Computed values

Within PBEsol, cubic BiK3 (space group Fm-3m, #225) (remark: without LO-TO splitting) is found to have a maximum zone-center phonon frequency (no LO-TO splitting) of 112 cm-1.
RuAgCu2 (space group P3m1) was studied in SevenNet-0 (machine-learned potential) (remark: without LO-TO splitting), where its maximum zone-center phonon frequency (no LO-TO splitting) equals 239 cm-1.
AlCu2Pt (space group I-4m2, #119) was studied in PBEsol (remark: without LO-TO splitting), where its maximum zone-center phonon frequency (no LO-TO splitting) equals 290 cm-1.
C4Nb2TaTi (space group P4/mmm, #123) was studied in MACE-MPA-0 (machine-learned potential) (remark: without LO-TO splitting), where its maximum zone-center phonon frequency (no LO-TO splitting) equals 568 cm-1.
Within PBEsol, t-O2Zr (at a pressure of 2.5 GPa) (remark: without LO-TO splitting) is found to have a maximum zone-center phonon frequency (no LO-TO splitting) of 653 cm-1. Measurements on O2Zr (tetragonal, P42/nmc) at ambient pressure find a highest zone-centre phonon of 648 cm⁻¹ (powder, Raman spectroscopy).
Within PET-MAD-S 1.6 (machine-learned potential), CSiTi (space group Cmmm, #65) (remark: without LO-TO splitting) is found to have a maximum zone-center phonon frequency (no LO-TO splitting) of 753 cm-1.
C3Ti2V (space group I4/mmm, #139) was studied in PBEsol (remark: without LO-TO splitting), where its maximum zone-center phonon frequency (no LO-TO splitting) equals 702 cm-1.
alpha-cristobalite O2Si (space group P4_12_12, #92) (at a pressure of 6 GPa) was studied in PET-OMAD-S (machine-learned potential) (remark: without LO-TO splitting), where its maximum zone-center phonon frequency (no LO-TO splitting) equals 1119 cm-1. As measured, O2Si (P41212) at ambient pressure has a highest zone-centre phonon of 1196 cm⁻¹ (powder, infrared spectroscopy).
zinc blende SZn (space group F-43m, #216) (+1.5% (001) biaxial strain) was studied in PBEsol (remark: without LO-TO splitting), where its maximum zone-center phonon frequency (no LO-TO splitting) equals 275 cm-1. When unstrained SZn (F-43m) is measured, the highest zone-centre phonon is 276.9 cm⁻¹ (inelastic neutron scattering at room temperature).
Within PBEsol, rock salt CaS (space group Fm-3m, #225) (remark: without LO-TO splitting) is found to have a maximum zone-center phonon frequency (no LO-TO splitting) of 232 cm-1. In experiments on it, the highest zone-centre phonon is 229 cm⁻¹ (single crystal, infrared reflection).
NbPt2 (space group Immm, #71) was studied in PBEsol (remark: without LO-TO splitting), where its maximum zone-center phonon frequency (no LO-TO splitting) equals 200 cm-1.
RuCuAl4 (space group I422) was studied in SevenNet-l3i5 (machine-learned potential) (remark: without LO-TO splitting), where its maximum zone-center phonon frequency (no LO-TO splitting) equals 354 cm-1.
Within PBEsol, BeTe (space group F-43m) (at 4 GPa) (remark: without LO-TO splitting) is found to have a maximum zone-center phonon frequency (no LO-TO splitting) of 516 cm-1. When BeTe (F-43m) is measured, the highest zone-centre phonon is 461 cm⁻¹ (film, Raman scattering).
Within PBEsol, IMg2P (space group R-3m, #166) (remark: without LO-TO splitting) is found to have a maximum zone-center phonon frequency (no LO-TO splitting) of 304 cm-1.
Within PBEsol, CMo2Si (space group P-6m2, #187) (remark: without LO-TO splitting) is found to have a maximum zone-center phonon frequency (no LO-TO splitting) of 609 cm-1.
rock-salt SnSb (space group Fm-3m) was studied in PBE (remark: without LO-TO splitting), where its maximum zone-center phonon frequency (no LO-TO splitting) equals 74 cm-1.